DFT results

Lu1 N3 Sc2 (space group P-3m1), (10-10) face, t_film = 5.6 Å | GGA-PBEsol | work function: 3.84 eV
N4 Nb2 Ta1 Zr1 (space group P3m1), (11-20) face, t_film = 6.0 Å | r²SCAN+D3(BJ)-ATM | work function: 3.91 eV
Al3 Cu1 (space group C2/m), (010) face, t_film = 5.6 Å | GGA-PBEsol | work function: 4.42 eV
ordered Hf0.5Zr0.5C (space group Pmmn), (010) face, t_film = 7.0 Å | GGA-PBEsol | work function: 3.96 eV
Au1 Mg3 (space group P6_3/mmc), (0001) face, t_film = 4.2 Å | GGA-PBEsol | work function: 3.03 eV
Co1 Ni1 Si4 (space group C2/m), (100) face, t_film = 12.4 Å | GGA-PBE | work function: 4.93 eV
B1 C1 Ti2 (space group P2_1/m), (100) face, t_film = 13.1 Å | rev-vdW-DF2 | work function: 3.47 eV
CoAl6 (space group C2/m), (100) surface, 8.6 Å film | GGA-PBEsol | work function: 4.17 eV
B2 C1 Lu1 Ni2 (space group I4/mmm), (100) face, t_film = 3.4 Å | GGA-PBE | work function: 4.27 eV
ordered W0.25Mo0.75Se0.25Te1.75 (space group Pm), 2D sheet, 1-layer-thick film | PBE+D3(BJ) | work function: 4.38 eV
Fe (space group Im-3m), (110) surface, 13.6 Å film | WC | work function: 5.01 eV; vs measured: work function = 5.12 eV ((110) face)
As1 Co1 P1 (space group P2_1), (100) face, t_film = 15.6 Å | GGA-PBE | work function: 4.97 eV
orthorhombic NiGe (space group Pnma), (010) surface, 5.2 Å film | LDA | work function: 4.47 eV
B1 P1 Ta2, film with its surfaces parallel to the (11-20) planes, ≈8-Å-thick layer with the outermost B substituted by Ga, indices in the ordered crystal's lattice basis | revPBE | work function: 4.61 eV
Ni1 Si1 (space group Pmmn), (010) face, t_film = 9.8 Å | GGA-PBE | work function: 5.01 eV; vs measured: Ni1 Si1 (Pnma): work function = 4.82 eV
ordered In0.5Ga0.5Te (space group R-3m), (11-20) face, t_film = 8.4 Å | GGA-PBEsol | work function: 4.60 eV
As1 Co2 I1 (space group P-6m2), (11-20) face, t_film = 10.8 Å | BLYP | work function: 4.05 eV
Si2CGe (space group P3m1), (11-20) surface, 5.1 Å film | GGA-PBE | work function: 4.88 eV
As1 Cu1 Si1 Zr1 (space group P4/nmm), (100) face, t_film = 7.3 Å | GGA-PBE | work function: 4.60 eV
Pd1 Pt1 Se2 Te2 (space group Pm), 2D sheet, thickness of 2 layers | PBE+D3(BJ) (remark: doubtful) | work function: 5.27 eV
Bi1 Sb1 Se2 Te1, phosphorus-for-tellurium substitution in a sheet, 1 out of 7 | r²SCAN | work function: 5.76 eV
Te (space group Cmmm), (100) face, t_film = 4.5 Å | LDA | work function: 4.54 eV; vs measured: Te (P3121): work function = 4.95 eV
CuSe2 (space group Pnnm), (100) surface, 7.5 Å film | LDA | work function: 5.06 eV
Ba1 S3 Ta1 (space group P6_3/mmc), (10-10) face, t_film = 18.0 Å | GGA-PBE | work function: 3.01 eV